* ordered Ta₀.₅Nb₀.₅N (P3̄m1), biaxially strained by -0.75% in the (112̄0) plane: optB88-vdW V/N 11 Å^3/atom
* Al₂Ni₉Si (P4/mmm): GGA-PBEsol V/N 11 Å^3/atom
* Si3GeC4 (Cm), Cm order with 33% unlike pairs: HSE V/N 11 Å^3/atom
* MnBAsO (Pmc2₁): GGA-PBEsol V/N 13 Å^3/atom
* Ti2Fe2Ir2AlGa (P-4m2): HSE V/N 13 Å^3/atom
* Hg₃SnSe₄ (I4̄2m), -1% [100] uniaxial strain: HSE V/N 32 Å^3/atom
* VTaSi₆C₈ (Pm): r²SCAN V/N 11 Å^3/atom
* ordered Mg₀.₅Zn₀.₅O (P3m1), -1.5% [112̄0] uniaxial strain: rigid-ion Morse (force field) V/N 12 Å^3/atom
* ordered Cd₀.₅Hg₀.₅Te₀.₇₅S₀.₂₅ (P1), -1% [001] uniaxial strain: mBEEF V/N 33 Å^3/atom
* Nb₂ZrCaO₈ (I4̄m2): GGA-PBEsol V/N 14 Å^3/atom
* ordered Hf₂In₀.₅Ga₀.₅ (Cmmm), -1.2% [010] uniaxial strain: PET-OMat-S (machine-learned potential) V/N 21 Å^3/atom
* Nb₄SO₇ (R3): GGA-PBEsol V/N 11 Å^3/atom
* Hf₂CS MAX phase, biaxially strained by -2% in the (0001) plane: PET-OMAD-S (machine-learned potential) V/N 14 Å^3/atom
* K3AsS4 (I-43m): r²SCAN V/N 28 Å^3/atom
* ordered PtS₁.₆Se₀.₄ (P3̄m1), at 0.5 gigapascals: r²SCAN+D3(BJ) V/N 19 Å^3/atom
* ordered In₀.₂Al₀.₄Ga₀.₄Sb (Cm), Cm ordering: PET-OMat-S (machine-learned potential) V/N 31 Å^3/atom
* Ni₁₂Ta₂Si₇ (P3̄): r²SCAN+rVV10 V/N 12 Å^3/atom
* V₂B (I4/mcm), at 5 gigapascals: GGA-PBEsol V/N 10 Å^3/atom
* Pt2NiAgTi8 (P2/m): GGA-PBEsol V/N 15 Å^3/atom
* Ti5Ni3Pd3Al (Imm2), at 6 GPa: r²SCAN V/N 14 Å^3/atom
* AlNi₄Ca₄ (C2/m), biaxially strained by +1.5% in the (010) plane: r²SCAN+rVV10 V/N 21 Å^3/atom
* ordered Sn₀.₇₅Ge₀.₂₅O₂ (Immm): GGA-PBEsol V/N 12 Å^3/atom
* RbTe (P6̄2m), at 0.5 gigapascals: HSE V/N 47 Å^3/atom
* In₃AlScYTe₆ (C2), C2-ordered, unlike-pair fraction 40%: PET-OMat-S (machine-learned potential) V/N 32 Å^3/atom
* AgRbC₂ (P4₂/mmc): PET-OMAD-S (machine-learned potential) V/N 27 Å^3/atom
* ZnLaGe (P6₃/mmc): optB88-vdW V/N 23 Å^3/atom
* K2NiF4-type ZrBa₂O₄: vdW-DF2 V/N 18 Å^3/atom [expt.: volume = 17.16 Å³/atom (diffraction)]
* NbLi₃S₂Se₂ (Cmm2), biaxially strained by -0.8% in the (100) plane: r²SCAN V/N 29 Å^3/atom
* CaAg2 (Imma), -1% biaxial strain in the (001) plane: CHGNet 0.3.0 (machine-learned potential) V/N 24 Å^3/atom [expt.: unstrained CaAg2 (Imma): volume = 23.05 Å³/atom (diffraction)]
* PuCo2 (Fd-3m): GGA-PBEsol (remark: doubtful) V/N 14 Å^3/atom [expt.: volume = 14.55 Å³/atom (diffraction)]
* AgNCO (Pm): r²SCAN+D3(BJ) V/N 14 Å^3/atom
* lithium ytterbium oxide (R3̄m): BEEF-vdW V/N 12 Å^3/atom